DFT results

PbGa2O4 (Cc), +1.5% biaxial strain in the (001) plane, other dimensions held
functional: GLLB-SC
remark: doubtful
hole mass (harmonic mean over directions): 2.537 m_e

Zr4GeSb7 (No. 6)
functional: DFT-r2SCAN
formation energy: -0.64 eV/atom

ordered Sn0.5Si0.5C2 (No. 156)
functional: AM05
density of states within about 0.4 eV of the Fermi level: 0.219 states/eV per atom

MnFeCo6 (No. 123), -1.2% biaxial strain parallel to (100)
functional: DFT-PBEsol
remark: doubtful
spin polarisation near the Fermi level: 36.77 %
energy relative to the unstrained cell: -0.116 meV/atom

Ru3Ir (No. 44), -1.6% biaxial strain parallel to (100)
functional: DFT-PBE
density of states within about 0.2 eV of the Fermi level: 0.805 states/eV per atom
mean Fermi velocity: 5.966 10⁵ m/s
energy relative to the unstrained cell: 16.15 meV/atom
mean in-plane stress, positive in tension: -11.56 GPa

hcp Zn
functional: PBE+D3(BJ)
density of states within about 0.2 eV of the Fermi level: 0.203 states/eV per atom
mean Fermi velocity: 13.63 10⁵ m/s

Rb3BiCl6 (No. 225)
functional: DFT-r2SCAN
formation energy: -1.77 eV/atom

CuPdNiGa (F-43m)
functional: DFT-PBE
lattice constant a: 5.940 Å
density: 9.457 g/cm³
mean distance to the nearest neighbour: 2.572 Å

Hf3NbN4 (R-3m), -2% biaxial strain in the (0001) plane
functional: DFT-PBE
lattice constant a: 3.128 Å
lattice constant c: 31.73 Å
density: 12.68 g/cm³
mean distance to the nearest neighbour: 2.228 Å
shortest distance from N to its first shell of neighbours: 2.209 Å
longest distance from N to its first shell of neighbours: 2.256 Å

PbZnSSe (No. 25)
functional: DFT-PBE
hole mass (harmonic mean over directions): 0.595 m_e

Cu2CoSnSe4 (No. 5), +1% biaxial strain parallel to (001)
functional: DFT-PBE
volume: 23.4 Å³/atom
experiment: unstrained Cu2CoSnSe4 (I-42m): volume = 22.72 Å³/atom (diffraction)

La3AgSiS7 (No. 173), under uniaxial strain of -2.25% in the [0001] direction, other dimensions fixed
functional: DFT-HSE06
calculated band gap: 2.77 eV

rutile WO2 (P42/mnm)
functional: DFT-PBE
density: 10.56 g/cm³
mean distance to the nearest neighbour: 1.985 Å
lattice constant a: 5.008 Å
lattice constant c: 2.707 Å
mean distance from the W site to its 6 nearest neighbours: 2.036 Å
experiment: WO2 (δ, P21/c): density = 10.82 g/cm³ (theoretical (X-ray) density)

ε-InSe, +1.5% biaxial strain parallel to (0001)
functional: r2SCAN+rVV10
calculated smallest direct gap: 0.413 eV
experiment: unstrained InSe (P-6m2): band gap = 1.31 eV (4 K, near-band-edge photoluminescence peak)

HfSiO4 (No. 216)
functional: DFT (LDA)
electron effective mass: 0.53 m_e

Sr2PbTi3O9 (No. 123), -0.5% biaxial strain parallel to (001)
functional: DFT-r2SCAN
volume: 12.0 Å³/atom